Computed values

Calculations on BaSiF6 (Fm-3m) with HSE06+BSE yield an Eb (lowest direct exciton) of 2.042 eV and a RI at 589 nm (incl. excitons) of 1.384.

Calculations on Cs2ZnF4 (I4/mmm, #139) with HSE06+BSE yield an Eb (lowest direct exciton) of 1.635 eV, an E_opt (first bright exciton) of 6.710 eV and a RI at 589 nm (incl. excitons) of 1.628.

With HSE06+BSE, we obtain for cadmium chloride (CdCl2) (I-42d, #122) an Eb (lowest direct exciton) of 0.602 eV, an E_opt (first bright exciton) of 3.742 eV and a RI at 589 nm (incl. excitons) of 1.951. As measured, CdCl2 (R-3m) has an exciton binding energy of 0.5 eV and a refractive index of 1.85 (at 589 nm, middle principal value).

With HSE06+BSE, we obtain for zinc tungstate (ZnWO4) (I4_1/a, #88) an Eb (lowest direct exciton) of 0.533 eV and a RI at 589 nm (incl. excitons) of 2.258. When ZnWO4 (P2/c) is measured, the refractive index is 2.2.

Calculations on AlSbO4 (P21) with HSE06+BSE yield an Eb (lowest direct exciton) of 1.916 eV, an E_opt (first bright exciton) of 3.747 eV and a RI at 589 nm (incl. excitons) of 1.656.

Calculations on gold(I) cyanide (AuCN) (R3m, #160) with G0W0+BSE yield an Eb (lowest direct exciton) of 0.864 eV, an E_opt (first bright exciton) of 4.848 eV and a RI at 589 nm (incl. excitons) of 2.012.

Calculations on LaSeO3F (P-1, #2) (-4.5% uniaxial strain along [001], other dimensions held) with G0W0+BSE (remark: doubtful) yield an Eb (lowest direct exciton) of 1.641 eV, an E_opt (first bright exciton) of 5.354 eV and a RI at 589 nm (incl. excitons) of 1.743.

Calculations on lithium hydroxide (LiOH) (Ama2, #40) with HSE06+BSE yield an Eb (lowest direct exciton) of 1.226 eV, an E_opt (first bright exciton) of 5.330 eV and a RI at 589 nm (incl. excitons) of 1.651. Experiment gives LiOH (P4/nmm) a refractive index of 1.464 (at 589 nm).

Calculations on Li6PO5Cl (F-43m, #216) with HSE06+BSE yield an Eb (lowest direct exciton) of 1.002 eV, an E_opt (first bright exciton) of 6.319 eV and a RI at 589 nm (incl. excitons) of 1.720.

With HSE06+BSE, we obtain for BaMg2O3 (Immm, #71) an Eb (lowest direct exciton) of 0.505 eV and a RI at 589 nm (incl. excitons) of 2.016.

With HSE06+BSE, we obtain for LaYV2O8 (I-4) (-3% biaxial strain in the (100) plane) (remark: doubtful) an Eb (lowest direct exciton) of 1.064 eV, an E_opt (first bright exciton) of 3.784 eV and a RI at 589 nm (incl. excitons) of 2.293.

With HSE06+BSE, we obtain for potassium tetrachlorozincate (K2ZnCl4) (I4/mmm, #139) (on the lattice of Rb2ZnCl4) an Eb (lowest direct exciton) of 0.919 eV, an E_opt (first bright exciton) of 4.048 eV and a RI at 589 nm (incl. excitons) of 1.827.